Computed values

- Fe₄Co₃Pd (space group Im3̄m, cubic), +3.6% shear, axes [001] and [110]: DFT-LDA total magnetic moment per atom 2.1 μB/atom
- VO₂ (space group Pmc2₁, orthorhombic): revTPSS (remark: not the ground state) total magnetic moment per atom 0.0 μB/atom
- TiSi₂C₂Sn (space group P3m1, trigonal), P = 4 GPa: vdW-DF total magnetic moment per atom 0.0 μB/atom
- MnFe₄Co₂Ni₃ (space group P4mm, tetragonal), lattice parameters set to MnFe₄Pd₂Ni₃ values: DFT (PBEsol) total magnetic moment per atom 2.0 μB/atom
- K₆Cr₂O₇ (space group P2₁/c, monoclinic): PBE+U total magnetic moment per atom 0.0 μB/atom
- BiFeO₂S (space group P4mm, tetragonal): AM05 (remark: not the ground state) total magnetic moment per atom 1.0 μB/atom
- Pb₂FeTaO₆ (space group Pmm2, orthorhombic): rVV10 (remark: not the ground state) total magnetic moment per atom 0.4 μB/atom
- FeCoNi (space group Imm2, orthorhombic), +2% (001) biaxial strain: DFT-LDA total magnetic moment per atom 1.6 μB/atom [experiment: unstrained Fe0.3333Co0.3333Ni0.3333 (alloy, Fm-3m): saturation moment per atom = 1.7 μB (5 K, SQUID magnetometry)]
- Cu₆FeGeS₈ (space group F4̄3m, cubic): DFT (PBEsol) total magnetic moment per atom 0.2 μB/atom
- CdCoO₃ (space group Pm3̄m, cubic): LAK (remark: doubtful) total magnetic moment per atom 0.6 μB/atom
- HfNbTi₂O₈ (space group Cmm2, orthorhombic), P = 10 GPa: DFT (PBEsol) total magnetic moment per atom 0.0 μB/atom
- KCuMnF₆ (space group P1̄, triclinic): r2SCAN meta-GGA total magnetic moment per atom 0.0 μB/atom
- CoFe (space group R-3m): r2SCAN meta-GGA total magnetic moment per atom 2.2 μB/atom [experiment: CoFe (ordered CsCl type, Pm-3m): saturation moment per atom = 2.5 μB (298 K, atomically ordered, approximate value)]
- AgFeTaO₄ (space group P4₃22, tetragonal): r2SCAN meta-GGA total magnetic moment per atom 0.0 μB/atom
- ReNiPt₄Ga₂ (space group R3̄m, rhombohedral): DFT (PBEsol) (remark: doubtful) total magnetic moment per atom 0.2 μB/atom
- NbCrP (space group Pnma, orthorhombic): DFT (PBEsol) total magnetic moment per atom 0.5 μB/atom
- GdPt2AgZn2 (space group Imm2), -2.4% biaxial strain in the (001) plane: DFT (PBE) total magnetic moment per atom 1.2 μB/atom
- Co₃IrSiGe (space group Pm, monoclinic): revPBE total magnetic moment per atom 0.3 μB/atom
- CoAg₂Al (space group P3m1, trigonal), P = 15 GPa: TPSS total magnetic moment per atom 0.3 μB/atom
- TiCo₆Sn₃Si₃ (space group P3m1, trigonal): AM05 total magnetic moment per atom 0.0 μB/atom
- CsCeO₂ (space group P4/mmm, tetragonal), under uniaxial strain of +2% in the [001] direction: DFT (PBE) total magnetic moment per atom 0.2 μB/atom
- Nb4VSe8 (space group P63/mmc): r2SCAN+D3(BJ) total magnetic moment per atom 0.1 μB/atom
- Rb₂K₄MnBi₅ (space group Pmmn, orthorhombic): DFT (PBE) total magnetic moment per atom 0.4 μB/atom
- Zr₂VIn₂ (space group P4/mbm, tetragonal): DFT (PBE) total magnetic moment per atom 0.0 μB/atom
- BaFe₂NbO₆ (space group R3, rhombohedral): DFT (PBEsol) total magnetic moment per atom 0.0 μB/atom
- Fe₃NiN (space group Pm3̄m, cubic), [110] axis strained by +1.5%, remaining dimensions unchanged: DFT (PBEsol) total magnetic moment per atom 1.6 μB/atom [experiment: unstrained Fe3NiN (Pm-3m): saturation moment per atom = 1.43 μB (powder)]
- Li₃Fe₃PdO₈ (space group R3̄m, rhombohedral): HSE06 hybrid DFT total magnetic moment per atom 1.0 μB/atom
- RuNi2Ga (space group Fm-3m): MS2 total magnetic moment per atom 0.4 μB/atom
- LiDyS2 (space group R-3m): DFT-LDA total magnetic moment per atom 1.2 μB/atom
- Gd₂OSe₂ (space group Pnma, orthorhombic): DFT-LDA total magnetic moment per atom 2.8 μB/atom
- Co₃Cu (space group P3̄m1, trigonal): SCAN total magnetic moment per atom 1.3 μB/atom
- Ca₂CoTe₃O₉ (space group P1̄, triclinic): r2SCAN meta-GGA total magnetic moment per atom 0.0 μB/atom